First-principles data

| Formula | Symmetry | Case | Theory | Result | measured |
|---|---|---|---|---|---|
| elpasolite Cs2KScCl6 | Fm-3m | - | DFT (PBEsol) | cell volume per atom 31.7 Å^3/atom | - |
| Na2LaScSeS3 | Pm | - | MACE-MPA-0 (machine-learned potential) | cell volume per atom 24.1 Å^3/atom | - |
| Ti₂PtSi₂ | P4/mbm, tetragonal | - | TPSS | density of states within about 0.2 eV of the Fermi energy 0.606 states/eV per atom | - |
| In | Cmcm, orthorhombic | - | optB88-vdW | cell volume per atom 27.8 Å^3/atom | In (I4/mmm): volume = 26.14 Å³/atom (diffraction) |
| SrAg₂PbS₄ | I-42m, tetragonal | ε_[100] = +1.5%, uniaxial | PET-MAD-S 1.6 (machine-learned potential) | E_strain 1.355 meV per atom; uniaxial tensile stress (negative in compression) 1.232 GPa | - |
| CdZn₄S₃Te₂ | R3m, rhombohedral | - | PBEsol+U | hole effective mass (harmonic mean over directions) 0.239 m_0 | - |
| Cd₃ZnO₄ | Pm, monoclinic | +3.6% shear deformation between [001] and [010] | r2SCAN meta-GGA | average nearest-neighbor distance ⟨d_NN⟩ 2.077 Å; minimum first-shell distance around O 1.958 Å; first-shell O bond distance (max.) 2.231 Å | - |
| Cu₃Al₃SeS₅ | P31m, trigonal | - | HSE06 hybrid DFT | E_f -0.80 eV atom⁻¹ | - |
| Pt6SnPb5 | R32 | -1.5% biaxial strain in the (0001) plane | DFT (PBEsol) | cell volume per atom 21.1 Å^3/atom | - |
| Sr₃BPO₃ | P6₃/mmc, hexagonal | - | r2SCAN meta-GGA | E_f -2.57 eV atom⁻¹ | - |
| Ti5Mo4Al | P4/mmm | - | SCAN+rVV10 | density of states within about 0.2 eV of the Fermi energy 1.301 states/eV per atom | - |
| NiPdAu₂Sb₈ | I4/mmm, tetragonal | - | MACE-MPA-0 (machine-learned potential) | E_f -0.05 eV atom⁻¹ | - |